| Compound | Space group | lab value | Theory | Result |
|---|---|---|---|---|
| A15 V3Sb | - | - | PET-OMAD-S (machine-learned potential) | bulk modulus 177 GPa |
| SrZn2Sb2 | P-3m1 | volume 27.06 Å³/atom (diffraction) | PBE | volume 28 Å³ per atom |